DFT results

Compound & Symmetry & System & Functional & Remark & Computed direct gap Eg,dir [eV] & lab value \\
\hline
GeSi11 & Cm & +3.6% biaxial strain in the (001) plane & GFN1-xTB (tight binding) & - & 0.531 & - \\
Ga₃PAs₂ & P3m1 & +0.75% shear strain between [0001] and [1-100] & PBE & - & 0.513 & - \\
Zr₄SiO₁₀ & R-3m & on the lattice of Zr4TiO10 & r2SCAN & - & 2.966 & - \\
Cr₂SiO₄ & Fddd & - & PBE & - & 1.724 & - \\
LiPSe₂ & Cm & on the lattice of LiAsSe2 & PBE+D3(BJ) & - & 0.260 & - \\
CdZn₇S₈ & P3m1 & - & HSE06@PBE & - & 2.571 & - \\
MgTlH₃ & Pm-3m & +1% biaxial strain in the (110) plane & TASK & - & 4.260 & - \\
In₄TeSe₂S & P3m1 & - & HSE06@PBE & - & 0.747 & - \\
ZrPtS₂Se₂ & - & 2D form, +4.5% uniaxial strain along a shortest lattice vector & HSE06@PBE & - & 1.761 & - \\
Li₇NbO₆ & R3 & +1% biaxial strain in the (10-10) plane & HSE06@PBE & - & 6.076 & - \\
PbSnTe₂ & R-3m & - & B3PW91 & - & 0.878 & - \\
Pb₂BiTaO₆ & Fm-3m & - & HSE06@PBE & - & 2.006 & - \\
GeCN₂O & P2₁ & +0.75% shear strain between [100] and [010] & LDA & - & 4.052 & - \\
Cs₂Zn₃N₂S & P6/mmm & - & HSE06@PBE & - & 1.403 & - \\
HfPtSe₄ & P2/m & - & optB88-vdW & doubtful: the gap is so narrow that the bands may be crossed or inverted & 0.492 & - \\
rock-salt LiCl & Fm-3m & +2% biaxial strain in the (001) plane, other dimensions held & GW (G₀W₀@PBE) & - & 8.882 & unstrained LiCl (rock-salt, Fm-3m): band gap 9.5 eV (approximate) \\
GdFeO3-type BaZrS₃ & - & -1.5% biaxial strain in the (010) plane & HSE06@PBE & - & 2.036 & unstrained BaZrS3 (distorted perovskite, Pnma): band gap 1.83 eV (powder, diffuse reflectance and transmittance) \\
B₃PAs₂ & Imm2 & +1.6% biaxial strain in the (100) plane & HSE06@PBE & - & 2.517 & - \\
CuSbTeSe & R3m & - & r2SCAN & - & 0.234 & - \\
SiO₂ & P1 & - & r2SCAN & - & 6.528 & SiO2 (P42/mnm): optical gap 8.75 eV (single crystal, 290 K, optical absorption threshold) \\
TaVMo₂O₁₁ & R3m & - & r²SCAN+rVV10 & - & 1.550 & - \\
SnMoS₃Se & P3m1 & at 6 GPa & r²SCAN+rVV10 & doubtful: the gap is so narrow that the bands may be crossed or inverted & 1.374 & - \\
AlTaO₄ & Pbcn & - & mBJ & - & 4.647 & - \\
MgSn₅O₆ & P4mm & +1.5% biaxial strain in the (001) plane, other dimensions held & vdW-DF-cx & - & 1.424 & - \\
PbSnO₂ & P4mm & +3.6% biaxial strain in the (001) plane & GW (G₀W₀@LDA) & - & 2.598 & - \\
cubic LaAlO₃ & - & - & HSE06@PBE & - & 5.357 & LaAlO3 (R-3c): band gap 5.6 eV (single crystal, optical measurement) \\
Al₂InN₃ & Cmc2₁ & +3% biaxial strain in the (001) plane & PW91 & - & 1.848 & - \\
Li₂TaNbO₆ & C2 & -0.75% biaxial strain in the (001) plane & HSE06@PBE & - & 5.682 & - \\
TiO₂ & P6₂22 & - & GFN1-xTB (tight binding) & - & 3.198 & TiO2 (anatase, I41/amd): smallest direct gap 3.98 eV (experiment quoted from earlier work) \\
LiO4Br & - & sheet & HSE06 & - & 5.725 & - \\
Li₂HfTeO₆ & R3 & - & HSE06 & - & 5.356 & - \\
ilmenite-type MgGeO3 & R-3 & - & GW (G₀W₀@PBEsol) & - & 6.375 & MgGeO3 (Pbca): optical gap 5.68 eV (polycrystal, 295 K, diffuse reflectance) \\